{"formula": "AgCuAsO₄", "sg": "I4̄", "case": "neutral lithium interstitial (Liᵢ), 28-atom host supercell", "xc": "PBEsol", "remark": "doubtful: the moment doesn't fit the electron count, so bands are partly filled on this k-mesh", "theoretical highest occupied to lowest unoccupied eigenvalue gap [eV]": 0.000}
{"formula": "Ga₄SnSb₂Se", "sg": "I4̄2m", "case": "arsenic replacing antimony (As_Sb), 1/10 substitution", "xc": "LDA", "theoretical highest occupied to lowest unoccupied eigenvalue gap [eV]": 0.093}
{"formula": "TiV2MoO10", "sg": "P4", "case": "neutral O vacancy (next to 1 Mo), 28-atom cell", "xc": "DD-PBE0", "theoretical highest occupied to lowest unoccupied eigenvalue gap [eV]": 1.575, "net μ_spin per cell [Bohr magnetons]": 2}
{"formula": "CdSb₂", "sg": "I4₁22", "case": "tellurium replacing antimony (Te_Sb), 1/16 substitution", "xc": "r2SCAN", "theoretical highest occupied to lowest unoccupied eigenvalue gap [eV]": 0.000}
{"formula": "Si₈CGe₇", "sg": "Cm", "case": "antimony replacing silicon (Sb_Si) (site 6 of 6), 1/24 substitution", "xc": "GFN1-xTB (tight binding)", "theoretical highest occupied to lowest unoccupied eigenvalue gap [eV]": 0.000}
{"formula": "In2AsSb", "sg": "Pmc21", "xc": "HSE06", "theoretical highest occupied to lowest unoccupied eigenvalue gap [eV]": 0.120}
{"formula": "SrSn₂", "sg": "P3̄m1", "case": "arsenic replacing tin (As_Sn), 1/18 substitution", "xc": "HSE06", "theoretical highest occupied to lowest unoccupied eigenvalue gap [eV]": 0.000}
{"formula": "Ba₅Cr₅O₁₄", "sg": "P3̄m1", "xc": "HSE06", "remark": "not the ground state", "theoretical highest occupied to lowest unoccupied eigenvalue gap [eV]": 1.526, "highest spin moment of any atom [Bohr magnetons]": 2.778, "experiment": "ordered moment = 1.4 μB (5-layer polytype, for Cr, 5 K, neutron powder diffraction)"}
{"formula": "KGeCl3", "sg": "P21/m", "case": "Sb substituting for Ge, 1 in 6", "xc": "B3LYP", "theoretical highest occupied to lowest unoccupied eigenvalue gap [eV]": 1.787, "net μ_spin per cell [Bohr magnetons]": 1, "highest spin moment of any atom [Bohr magnetons]": 0.267}
{"formula": "Bi (bismuth)", "sg": "P6₃/mmc", "case": "neutral lattice vacancy (V_Bi), 32-atom host supercell", "xc": "PBEsol+D3", "theoretical highest occupied to lowest unoccupied eigenvalue gap [eV]": 0.000}
{"formula": "chalcopyrite zinc germanium arsenide", "case": "nickel replacing zinc (Ni_Zn), 1/8 substitution", "xc": "PBEsol", "theoretical highest occupied to lowest unoccupied eigenvalue gap [eV]": 0.000}
{"formula": "Pb₇SnS₈", "sg": "I4/mmm", "case": "indium replacing lead (In_Pb) (site 1 of 2), 1/14 substitution", "xc": "HSE06", "theoretical highest occupied to lowest unoccupied eigenvalue gap [eV]": 0.000}
{"formula": "PuAl2", "sg": "Fd-3m", "case": "neutral Pu vacancy, 24-atom cell", "xc": "HSE06", "theoretical highest occupied to lowest unoccupied eigenvalue gap [eV]": 0.000, "net μ_spin per cell [Bohr magnetons]": 6, "highest spin moment of any atom [Bohr magnetons]": 5.455}
{"formula": "TiS₂ (titanium disulfide)", "sg": "I4₁/amd", "case": "silver replacing titanium (Ag_Ti), 1/8 substitution", "xc": "HSE06", "theoretical highest occupied to lowest unoccupied eigenvalue gap [eV]": 0.000}
{"formula": "InGa6AsSb6", "sg": "Cm", "xc": "HSE06", "theoretical highest occupied to lowest unoccupied eigenvalue gap [eV]": 0.068}
{"formula": "In₃Ga₃AlAs₇", "sg": "P1", "case": "neutral aluminum-on-arsenic antisite defect (Al_As) (site 5 of 7), 28-atom host supercell", "xc": "HSE06", "theoretical highest occupied to lowest unoccupied eigenvalue gap [eV]": 0.000}
{"formula": "Ga₇As₃Sb₄", "sg": "Cm", "case": "neutral antimony-on-gallium antisite defect (Sb_Ga) (site 4 of 7), 42-atom host supercell", "xc": "PBEsol", "theoretical highest occupied to lowest unoccupied eigenvalue gap [eV]": 0.000}
{"formula": "PbCdSn2Se4", "sg": "Pm", "case": "Ga substituting for Sn (site 2 of 2), 1 in 8", "xc": "HSE06", "theoretical highest occupied to lowest unoccupied eigenvalue gap [eV]": 0.000}
{"formula": "CsGaSe2", "sg": "C2/c", "case": "Sn substituting for Ga, 1 in 8", "xc": "WC", "theoretical highest occupied to lowest unoccupied eigenvalue gap [eV]": 0.000}
{"formula": "C54 RuAl₂", "case": "gold replacing aluminum (Au_Al), 1/16 substitution", "xc": "r2SCAN", "theoretical highest occupied to lowest unoccupied eigenvalue gap [eV]": 0.000}
{"formula": "PtPdTe₂Se₂", "sg": "Pc", "case": "neutral palladium-on-tellurium antisite defect (Pd_Te) (next to 1 Pd, 2 Pt and 1 Se), 24-atom host supercell", "xc": "r2SCAN", "theoretical highest occupied to lowest unoccupied eigenvalue gap [eV]": 0.000}
{"formula": "Ga₂NP", "sg": "Cm", "case": "silicon replacing gallium (Si_Ga) (site 1 of 6), 1/12 substitution", "xc": "LDA", "theoretical highest occupied to lowest unoccupied eigenvalue gap [eV]": 0.000}
{"formula": "Hf₂SnS₃Se₃", "sg": "P3m1", "case": "lead replacing tin (Pb_Sn), 1/4 substitution", "xc": "HISS", "theoretical highest occupied to lowest unoccupied eigenvalue gap [eV]": 0.182}
{"formula": "NiBi2F8", "case": "Hf substituting for Bi in a sheet, 1 in 6", "xc": "HISS", "remark": "not the ground state", "theoretical highest occupied to lowest unoccupied eigenvalue gap [eV]": 2.366, "net μ_spin per cell [Bohr magnetons]": 5, "highest spin moment of any atom [Bohr magnetons]": 1.818}